formula & symmetry & case & functional & remark & result & experiment \\
\hline
SrAlO$_2$F & Cc, #9 & - & DFT-r2SCAN & - & ΔH$_f$ -3.47 eV atom⁻¹ & - \\
Ti$_9$N & R$\bar{3}$m, #166 & double counting: fixed, bands: pbesol, kelvin: 600 & PBEsol+DMFT at 600 K with a fixed double counting, paramagnetic & - & band gap of the paramagnetic state from DMFT 0.0 eV; mass renormalisation factor within DMFT 1.29; Sommerfeld parameter γ per f.u. in dynamical mean-field theory (DMFT) 45.9 mJ/(mol K²); largest persistent on-site moment along one axis in the paramagnetic DMFT solution 0.28 μB; maximum instantaneous local moment along a single axis (DMFT) 1.72 μB & - \\
Cu$_2$MgSiSe$_4$ & I$\bar{4}$, #82 & - & DFT-r2SCAN & - & net magnetic moment μ 0.00 Bohr magnetons per atom & - \\
Mg$_2$SiO$_4$ & R$\bar{3}$, #148 & - & DFT-r2SCAN & - & cell volume per atom 12.4 Å³/atom & Mg2SiO4 (Pnma): volume = 10.37 Å³/atom (295 K, diffraction) \\
LaTh$_3$Co$_2$C$_4$H$_2$ & C2, #5 & - & DFT-r2SCAN & the magnetic order is undecided & net magnetic moment μ 0.08 Bohr magnetons per atom & - \\
FeOsO$_4$ & P2/c, #13 & - & DFT-r2SCAN & - & maximum local moment m$_{max}$ 3.69 μB; saturation magnetization 0.37 T; E(lowest non-FM order) − E(FM) 21 meV per magnetic atom & - \\
Li4InO2 & R-3m & - & DFT-r2SCAN & - & density 3.55 g/cc; energy relative to competing phases 128 meV/atom; cohesive energy 3.63 eV atom⁻¹; N(E$_F$) 0.11 per eV per atom & - \\
DyAlBr$_6$ & P312, #149 & - & r2SCAN+rVV10 & 4f moments left out & net magnetic moment μ 0.00 Bohr magnetons per atom & - \\